Calculated properties

1. orthorhombic Al$_{3}$As$_{4}$Ga$_{5}$Sb$_{4}$ (Amm2): M06-SX theoretical VBM–CBM gap 0.95 eV
2. tetragonal Cu$_{2}$GaPSe$_{4}$ (I-42m), on the lattice of Cu2GaAsSe4: r2SCAN theoretical VBM–CBM gap 0.00 eV
3. tetragonal Cl$_{4}$Fr$_{2}$I$_{2}$Mn (I4/mmm): HSEsol (remark: doubtful: the cells may differ in a second way, such as a distortion that only some of them made, so their differences needn't come from the stated change) theoretical VBM–CBM gap 0.28 eV
4. rhombohedral NSnTi$_{2}$ (R-3m): HISS theoretical VBM–CBM gap 0.00 eV
5. α-P$_{2}$Zn (P4$_{3}$2$_{1}$2): DD-r2SCANH theoretical VBM–CBM gap 2.24 eV; vs measured: band gap 2.21 eV (optical spectra)
6. monoclinic As$_{3}$B$_{2}$GaInSb (Cm): HSEsol (remark: doubtful) theoretical VBM–CBM gap 0.25 eV
7. hexagonal Ba$_{2}$CuP$_{2}$Zn (P-6m2): PBEsol theoretical VBM–CBM gap 0.00 eV
8. monoclinic N$_{2}$VWZr (Cc): LDA theoretical VBM–CBM gap 0.00 eV